First-principles data

* TlGaCl5F (space group P1, No. 1): r²SCAN+D3(BJ)-ATM average high-frequency dielectric constant 4.421, n∞ (orientational average) 2.103
* Na2CaSnCl6 (space group R3, No. 146): PET-OMAD-S (machine-learned potential) C44 11.27 GPa, Poisson's ratio (Voigt–Reuss–Hill average) 0.344, aggregate compressional wave velocity VP 3.767 km s⁻¹, speed of sound (shear waves, polycrystal) 1.838 km s⁻¹, Debye temperature (elastic) 205.7 K
* Cu2SiTe3 (space group Imm2, No. 44): PET-OMat-S (machine-learned potential) mean atomic volume 26.6 Å^3/atom
* TiPd2Cu (space group I4/mmm, No. 139), on the lattice of HfPd2Cu: r2SCAN meta-GGA electron-phonon resistivity at 300 K 16.1 μΩ-cm
* B2Al2N3As (space group Pmm2): SevenNet-l3i5 (machine-learned potential) (remark: doubtful: it relaxed to a cell whose proportions differ from the given one's by over 8%; without LO-TO splitting) ω_max(Γ) 919 cm⁻¹
* MgZn2S3 (space group P-3m1): HSE06 hybrid DFT calculated direct gap Eg,dir 2.277 eV
* Sn3PtS6Se2 (space group P3m1): optB86b-vdW (remark: doubtful: it includes the strain energy of another functional's geometry) formation energy per atom -0.48 eV per atom
* FrLuS2 (space group P6_3/mmc, No. 194): HLE16 electron band mass 0.62 m_e
* MnGa2Al6 (space group P-62m, No. 189): HSE06 hybrid DFT (remark: without LO-TO splitting) ω_max(Γ) 339 cm⁻¹
* Ca3GeO (space group Imma), +2.25% biaxial strain in the (001) plane: r2SCAN meta-GGA (remark: without LO-TO splitting) ω_max(Γ) 376 cm⁻¹
* FePdNi4 (space group F-43m, No. 216): mBEEF mean atomic volume 11.7 Å^3/atom
* La4NiPt3Si4 (space group C2, No. 5), at 0.5 GPa: r2SCAN meta-GGA density of states within about 0.4 eV of the Fermi energy 0.635 states/eV per atom
* Bi2O2Te (space group Fmmm): rMS-RPBEl density of states within about 0.4 eV of the Fermi energy 0.070 states/eV per atom
* Y3Zn (space group P4/mmm, No. 123): r2SCAN meta-GGA density of states within about 0.4 eV of the Fermi energy 1.206 states/eV per atom
* NbW (space group Fd-3m), -1% uniaxial strain along [001]: rSCAN calculated electronic band gap 0.00 eV
* RbCa2Cl5 (space group Immm), +1.2% shear strain between [010] and [100]: HSE06 hybrid DFT calculated electronic band gap 6.15 eV
* CsVBr6 (space group C2/m, No. 12): DFT (PBEsol) mean atomic volume 33.6 Å^3/atom
* FeC2N2S2 (space group C2/m, No. 12): DFT-LDA (remark: not the ground state) density of states within about 0.4 eV of the Fermi energy 0.499 states/eV per atom, spin polarisation near the Fermi level -75.29 %, maximum spin magnetic moment on a single atom 3.124 Bohr magnetons [experimental value: ordered moment = 4.95 μB (for Fe, 10 K, neutron powder diffraction)]
* MnCoNiIn (space group F-43m): PET-OMat-S (machine-learned potential) mean atomic volume 13.6 Å^3/atom
* In5GaP4Sb2 (space group P3m1, No. 156): PET-MAD-S 1.6 (machine-learned potential) bulk modulus B0 56 GPa
* AgTaF6 (space group R-3m): r2SCAN meta-GGA formation energy per atom -2.94 eV per atom
* tetragonal zircon BiVO4 (space group I4_1/amd, No. 141), -0.8% uniaxial strain along [100]: MACE-MPA-0 (machine-learned potential) (remark: without LO-TO splitting) ω_max(Γ) 871 cm⁻¹ [experimental value: unstrained BiVO4 (I41/amd): highest zone-centre phonon = 858 cm⁻¹ (Raman)]
* KAgCaSeS (space group P-1, No. 2): r2SCAN meta-GGA mean atomic volume 30.3 Å^3/atom
* Ba2Ca2BiTe2Br (space group I4/mmm, No. 139): DFT (PBEsol) (remark: doubtful: the cell and its end members may not have kept one structure) Ba4BiTe2Br–Ca4BiTe2Br mixing energy (I4/mmm endmembers as reference) 62.84 meV/atom